According to PBE, Ti4Pt3RuSi8 (No. 6) has a calculated band gap of 0.00 eV. At the HSE06 level, Sn2Ge3S5 (No. 12) (remark: doubtful: the step to a band edge, which was taken from another method's bands, may not hold here) shows a calculated band gap of 0.00 eV. At the PBE level, α-Si3N4 (P31c) (-0.8% uniaxial strain along [11-20]) shows a calculated band gap of 4.69 eV. As measured, unstrained Si3N4 (P31c) has an optical gap of 5.6 eV (powder, diffuse reflectance edge). At the HSE06 level, Ge2SeTe (P21/m) shows a calculated band gap of 0.95 eV. At the GW (G0W0@PBE) level, In3P2As (No. 156) shows a calculated band gap of 0.60 eV. At the BLYP level, Pb2BiTaO6 (P4/mmm) shows a calculated band gap of 0.00 eV. At the r2SCAN level, cubic CaAuBi shows a calculated band gap of 0.00 eV. According to PBE0, Pt3S2Se4 (C2/m) (-1.6% biaxial strain in the (001) plane) has a calculated band gap of 0.62 eV. At the PBEsol level, TiNb2TaSi4 (No. 25) (+2% uniaxial strain along [100], other dimensions held) shows a calculated band gap of 0.00 eV. According to GW (G0W0@PBE), WMoSe4 (No. 187) has a calculated band gap of 1.17 eV. In experiments on Mo0.5W0.5Se2 (monolayer, P63/mmc), the optical gap is 1.57 eV (monolayer, 300 K, photoluminescence). At the PBEsol level, Pb2SiGe3 (No. 8) (+1.2% uniaxial strain along [001]) shows a calculated band gap of 0.00 eV. According to MS2, ScInSnSiO7 (P1) has a calculated band gap of 3.19 eV. According to PW91, wurtzite ZnSe (P63mc) (-0.5% uniaxial strain along [0001]) has a calculated band gap of 1.40 eV. As measured, unstrained ZnSe (wurtzite, P63mc) has a band gap of 2.8 eV. According to GW (G0W0@PBE), RbAuSe (Cmcm) (+1.5% biaxial strain in the (001) plane) has a calculated band gap of 2.86 eV. According to rev-vdW-DF2, MgSn2ZnO4 (P4mm) has a calculated band gap of 1.51 eV. At the GW (G0W0@PBE) level, Zn2SSe (P-4m2) (+2.4% uniaxial strain along [001]) shows a calculated band gap of 2.35 eV. According to r2SCAN, V2Al (No. 136) has a calculated band gap of 0.00 eV. According to B3LYP, YSc2In3N6 (No. 8) has a calculated band gap of 2.88 eV. At the LDA level, Se (P3121) (-2.25% biaxial strain in the (0001) plane, other dimensions held) shows a calculated band gap of 0.26 eV. Measurements on unstrained Se (hexagonal selenium, P3121) find a band gap of 1.8 eV (quoted experimental value). According to LDA, Ba2ZrHfO6 (P4/mmm) (started as P4/mmm) has a calculated band gap of 3.13 eV. According to PBEsol, Nb2CoCuSn2 (No. 156) (+3% uniaxial strain along [1-100]) has a calculated band gap of 0.00 eV. At the r2SCANh level, HfZrO4 (No. 7) shows a calculated band gap of 5.19 eV. At the r2SCAN level, MgSnSb2 (No. 46) shows a calculated band gap of 0.00 eV. According to LDA, Mo2SSe3 (No. 10) has a calculated band gap of 0.72 eV. According to HSE06@PBE, Cd4S3Se (No. 215) (+2% uniaxial strain along [110], other dimensions held) has a calculated band gap of 1.61 eV. According to PBEsol, AgCuNiBi (F-43m) (on the lattice of AgCuNiSn) has a calculated band gap of 0.00 eV. At the SCAN level, NaCl-type NdS (-1.2% uniaxial strain along [001]) shows a calculated band gap of 0.00 eV. Measurements on unstrained NdS (NaCl type, Fm-3m) find a band gap of 0 eV (a metal, no gap). According to HSE06@PBE, LaBiO3 (No. 161) (+2% uniaxial strain along [0001], other dimensions held) has a calculated band gap of 4.27 eV. At the GW (G0W0@PBE) level, Li2PbHfSe4 (No. 25) (at 1 GPa) shows a calculated band gap of 0.99 eV. According to HSE06@PBE, Cs2SeBr3I3 (No. 160) has a calculated band gap of 1.91 eV. According to LDA, layered Li2MnO3 (C2/m) (at 3 GPa) has a calculated band gap of 1.48 eV. In experiments on Li2MnO3 (C2/m) at ambient pressure, the optical gap is 2.03 eV (roughly, at an unstated temperature, from the optical absorption edge). According to GW (G0W0@PBEsol), GaBP2 (No. 115) has a calculated band gap of 1.08 eV.